Calculated properties

Al$_6$Ag (R-3, rhombohedral) by DFT-PBE => density of states N(E) averaged over approximately E$_F$ ± 0.2 eV 0.351 states/eV per atom
TiNb2Al (P4/mmm) by DFT (r2SCAN) => density of states N(E) averaged over approximately E$_F$ ± 0.2 eV 1.040 states/eV per atom, average electron speed at the Fermi level 2.723 10⁵ m/s, stiffness matrix element C11 164.7 GPa, stiffness matrix element C12 168.5 GPa, stiffness matrix element C13 107.6 GPa, stiffness matrix element C33 241.2 GPa
γ-TiAl (P4/mmm), at 4 GPa by DFT-PBE => density of states N(E) averaged over approximately E$_F$ ± 0.2 eV 0.890 states/eV per atom, average electron speed at the Fermi level 3.746 10⁵ m/s
LiAu (P6$_3$/mmc, hexagonal) by DFT-PBE => density of states N(E) averaged over approximately E$_F$ ± 0.2 eV 0.242 states/eV per atom
delta-NbH$_2$, +2.4% uniaxial strain along [001], other dimensions held by DFT (r2SCAN) => density of states N(E) averaged over approximately E$_F$ ± 0.2 eV 0.333 states/eV per atom, average electron speed at the Fermi level 5.455 10⁵ m/s, direction-averaged ω$_p$ 5.935 eV, in-plane Drude plasma frequency 5.823 eV, intraband plasma frequency ω$_p$ (E ∥ c) 6.152 eV, ρ$_{0λ}$ averaged over transport directions 8.279 10⁻¹⁶ Ω m²
fcc Ir (Fm-3m), +3% biaxial strain in the (001) plane by DFT (LDA) => density of states N(E) averaged over approximately E$_F$ ± 0.2 eV 0.966 states/eV per atom, average electron speed at the Fermi level 7.509 10⁵ m/s, direction-averaged ω$_p$ 10.45 eV, in-plane Drude plasma frequency 10.57 eV, intraband plasma frequency ω$_p$ (E ∥ c) 10.19 eV, ρ$_{0λ}$ averaged over transport directions 3.716 10⁻¹⁶ Ω m²; vs observed: Ir (Fm-3m): product of resistivity and mean free path 3.8 10⁻¹⁶ Ω m² (film, 295 K, by Fuchs' model, Fuchs-Sondheimer fit of resistivity against thickness)
rock salt ScP (Fm-3m, cubic) by DFT-PBEsol => density of states N(E) averaged over approximately E$_F$ ± 0.2 eV 0.132 states/eV per atom, direction-averaged ω$_p$ 3.237 eV, ρ$_{0λ}$ averaged over transport directions 35.32 10⁻¹⁶ Ω m²
AgTa$_2$ (P-3m1, trigonal), on the lattice of Mo2Ag by RPBE => density of states N(E) averaged over approximately E$_F$ ± 0.2 eV 0.945 states/eV per atom, average electron speed at the Fermi level 3.738 10⁵ m/s